Calculated properties

Measurements on BiFeO3 (perovskite) find a saturation moment per atom of 0.01 μB (in a saturating field, 5 K, weak ferromagnetism of canted antiferromagnet, epitaxial film, SQUID magnetometry). vdW-DF-cx gives R-phase BiFeO3 (shear strain of +5.4% between the [0001] and [11-20] directions) a magnetic moment of 0.00 Bohr magnetons per atom.

r²SCANh gives GeSb4Se7 (#164) (remark: doubtful) a calculated direct gap Eg,dir of 0.508 eV.

In experiments on Mn2B (I4/mcm), the volume is 9.29 Å³/atom (diffraction). MACE-MPA-0 (machine-learned potential) predicts that Mn2B (#70) has an atomic volume of 8.9 Å3/atom.

DFT (LDA) predicts that Cr3Ni (#223) has a ΔEf of 0.03 eV per atom.

DFT-r2SCAN gives Mo4Mn5CrFe2 (#12) a bulk elastic modulus of 301 GPa.

PBEsol+D3(BJ) predicts that AlGaS2Se (Cmc21) (+1.6% biaxial strain in the (010) plane, other dimensions held) has a calculated direct gap Eg,dir of 2.297 eV.

PET-OMat-S (machine-learned potential) gives Rb4ZrTiBi4 (#23) a ΔEf of -0.30 eV per atom.

DFT-PBEsol predicts that Mn4S3Se (#156) has a ΔEf of -0.31 eV per atom.

PBEsol+DMFT predicts that NiTe (#87) has a largest paramagnetic-state d-shell local moment at long times of 0.091 μB, a maximum instantaneous local moment of a d shell of 0.984 μB and a quasiparticle mass enhancement factor m*/mb of 1.322.

DFT-PBEsol predicts that MoFe3 (Cmcm) has an average DOS within approximately ±0.2 eV of the Fermi level of 0.929 states/eV per atom, a spin polarisation in the vicinity of the Fermi level of -7.80 % and a largest on-site spin moment of 2.319 μB.

rVV10 predicts that NbWMoSe6 (P3m1) has a second-order elastic constant C33 of 53.02 GPa, a second-order elastic constant C44 of 13.91 GPa and a polycrystalline Poisson's ratio ν (Hill average) of 0.254.

RPA@r²SCAN predicts that AgInSeS (#160) has a ΔEf of -0.51 eV per atom.

DFT-PBEsol gives Ag2CaSiSSe3 (Cm) a harmonic mean of the directional hole effective masses of 0.571 m0.

SevenNet-l3i5 (machine-learned potential) gives PdAuSn2 (#164) (at a pressure of 2 GPa) a bulk elastic modulus of 93 GPa.

DFT-PBEsol predicts that LiNbFeSn (#216) (biaxial ε∥ = +1%, (001) plane) has a calculated direct gap Eg,dir of 1.278 eV.

r²SCANh gives MgHg3Te4 (#115) a calculated electronic band gap of 0.75 eV.